DFT results

tetragonal In3PAs2 (I-4m2, no. 119); rev-vdW-DF2; calculated band gap 0.0 eV [experiment: In3PAs2 (alloy, F-43m): band gap 0.7 eV (0 K, transmission edge and photoluminescence)]
orthorhombic barium indate, +0.5% uniaxial strain along [001]; DFT (PBE); calculated band gap 0.9 eV [experiment: Ba2In2O5 (Ima2): optical gap 2.94 eV (at an unstated temperature, by diffuse reflectance spectroscopy, on a polycrystal)]